r²SCAN run on Co2PtAl3 [P4/mmm] finished: volume = 12 Å³ per atom
PBEsol run on CuIrZr₄ [P4/mmm, tetragonal] finished: volume = 19 Å³ per atom
PBEsol run on CaAg2 [P6/mmm] finished: volume = 23 Å³ per atom; vs experiment: CaAg2 (Imma): volume = 23.05 Å³/atom (diffraction)
LDA run on ordered Nb₃Te₀.₅S₀.₅ [Pm3̄, cubic], m/n superlattice, m = 1, n = 1 finished: volume = 17 Å³ per atom
r²SCAN run on CoRh₂W [Ama2, orthorhombic] finished: volume = 13 Å³ per atom
PET-OMat-S (machine-learned potential) run on Ba₂O₆TiZr [P4mm, tetragonal], m/n superlattice, m = 1, n = 1 finished: volume = 14 Å³ per atom
SevenNet-l3i5 (machine-learned potential) run on GePd₂SiTi₂ [Pmn2₁, orthorhombic] finished: volume = 15 Å³ per atom
PET-OMat-S (machine-learned potential) run on FeGe₃La [I4mm, tetragonal] finished: volume = 19 Å³ per atom; vs experiment: volume = 19.01 Å³/atom (295 K, diffraction)